Calculated properties

| Compound | Space group | System | Theory | Volume per atom [Å^3/atom] | expt. |
|---|---|---|---|---|---|
| Sn2SrCaNb4O12 | I4/mmm | - | MACE-MPA-0 (machine-learned potential) | 13.6 | - |
| Pb2ZrTiO6 | P4/mmm | initialized in the P4/mmm phase | LAK | 13.7 | - |
| Ni3SnPbS2 | R-3m | +1% biaxial strain in the (0001) plane | r²SCAN | 17.2 | - |
| Mo2S3Se | P3m1 | 1.5 GPa | PBE+D3(BJ) | 17.4 | - |
| WTeMo2O12 | I4mm | +1% biaxial strain in the (001) plane | PBE | 14.3 | - |
| half-Heusler MgCuSb | - | (001) biaxial strain, ε = -1.5% | PBE | 20.0 | unstrained MgCuSb (F-43m): volume = 19.55 Å³/atom (diffraction) |
| HfSn3S2Se6 | P3m1 | - | PBE+D3(BJ) | 24.6 | - |
| C1b MnNiSb | - | - | PBE | 17.1 | volume = 17.23 Å³/atom (diffraction) |
| rutile TiO2 | P42/mnm | uniaxial strain ε = -1% along [001] | rSCAN | 10.4 | unstrained TiO2 (P42/mnm): volume = 10.41 Å³/atom (diffraction) |
| Fe3Pt2 | P4/mmm | - | SevenNet-l3i5 (machine-learned potential) | 13.5 | - |
| TaWS2Se2 | P3m1 | - | r²SCAN+D3(BJ) | 20.0 | - |
| Pd | - | 3 GPa | PBE | 15.2 | Pd (Fm-3m) at ambient pressure: volume = 14.71 Å³/atom (diffraction) |
| WMo3S8 | Cm | -1% uniaxial strain along [010] | PET-OMAD-S+D3(BJ) (machine-learned potential) | 16.2 | - |
| η-Cu2In | - | - | PBEsol | 14.7 | - |
| PtAs2 | Pa-3 | - | MACE-MPA-0 (machine-learned potential) | 18.4 | volume = 17.70 Å³/atom (diffraction) |
| CoNi3Si4 | Pm | (010) biaxial strain, ε = +1.5% | PBEsol | 11.8 | - |